DFT results

When Pd2AgCu3 (P4/mmm) is calculated with LDA, the formation energy is -0.1 eV per atom.

When RbTaOBr4 (C2, #5) is calculated with rVV10, the formation energy is -1.8 eV per atom.

We ran PBEsol on B4P2AsSb (P-4m2, #115) and found that its formation energy is 0.0 eV per atom.

We ran LDA on TaVRu2 (P4/mmm, #123) and found that its formation energy is -0.2 eV per atom.

We ran MACE-MPA-0+D3(BJ) (machine-learned potential) on C2MgN2S2 (P21/c, #14) and found that its formation energy is -0.2 eV per atom.

We ran PET-OMat-S+D3(BJ) (machine-learned potential) on Sr5MgN2Sb2 (I4/mmm, #139) and found that its formation energy is -1.0 eV per atom.

Measurements on LaCu5 (P6/mmm) find a formation enthalpy of -75.7 kJ/mol (298 K). We ran SOGGA on LaCu5 (F-43m, #216) and found that its formation energy is -0.1 eV per atom.

We ran BEEF-vdW on Au2ZnSnSe3S (Cm, #8) and found that its formation energy is -0.2 eV per atom.

We ran PBEsol on SrCd2TeO6 (R-3, #148) and found that its formation energy is -1.6 eV per atom.

We ran HSE06 on TaAl2 (P4/nmm, #129) (remark: doubtful: it includes the strain energy of another functional's geometry) and found that its formation energy is 0.3 eV per atom.

We ran PBEsol on Re3Ag (Cmmm, #65) and found that its formation energy is 0.5 eV per atom.

We ran MS-PBEl on Mg3RhAg2 (P4/mmm) and found that its formation energy is -0.4 eV per atom.

We ran MACE-MPA-0 (machine-learned potential) on ordered Zn0.25Hg0.75S0.5Se0.5 (C2, #5) and found that its formation energy is -0.3 eV per atom.

In the lab, YAl3 (P63/mmc) shows a formation enthalpy of -185.6 kJ/mol (Calvet calorimetry). When L12 YAl3 (Pm-3m) is calculated with PBEsol, the formation energy is -0.5 eV per atom.

We ran HSE06 on ordered Zr2Se0.5S0.5 (C2/m, #12) and found that its formation energy is -1.1 eV per atom.

We ran r²SCAN on NaPtPS4 (I4/mcm, #140) and found that its formation energy is -0.7 eV per atom.

When YPdHgGe2 (I-4m2, #119) is calculated with PBEsol+SOC (remark: doubtful: it includes the strain energy of another functional's geometry), the formation energy is -0.5 eV per atom.

We ran r²SCAN on Pt10PbGe (P-1, #2) and found that its formation energy is -0.1 eV per atom.

When yttrium orthoniobate (I41/amd, #141) is calculated with HSE06, the formation energy is -3.3 eV per atom.

When Sc3Pd2Ga3Si (P-62m, #189) is calculated with TM, the formation energy is -0.8 eV per atom.

We ran LDA+SOC on ordered CaSe0.5Te0.5 (P4/mmm, #123) (remark: doubtful: it includes the strain energy of another functional's geometry) and found that its formation energy is -1.8 eV per atom.

We ran r²SCAN on HfMoB4 (Immm, #71) and found that its formation energy is -0.7 eV per atom.

When TiVGe (P4/nmm, #129) is calculated with HSE06, the formation energy is -0.7 eV per atom.

When Rb3LaBr6 (C2/m, #12) is calculated with SevenNet-0 (machine-learned potential), the formation energy is -2.0 eV per atom.